2H-SrNiO3: theory against experiment

### Lattice constant c
| source | value | notes |
|---|---|---|
| HSE06 | 4.733 Å | calculated |
| r2SCAN | 4.735 Å | calculated |
| expt. | 4.856 Å | powder X-ray diffraction |

### Lattice constant a
| source | value | notes |
|---|---|---|
| r2SCAN | 5.378 Å | calculated |
| HSE06 | 5.385 Å | calculated |
| expt. | 5.354 Å | powder X-ray diffraction |
| expt. | 5.355 Å | - |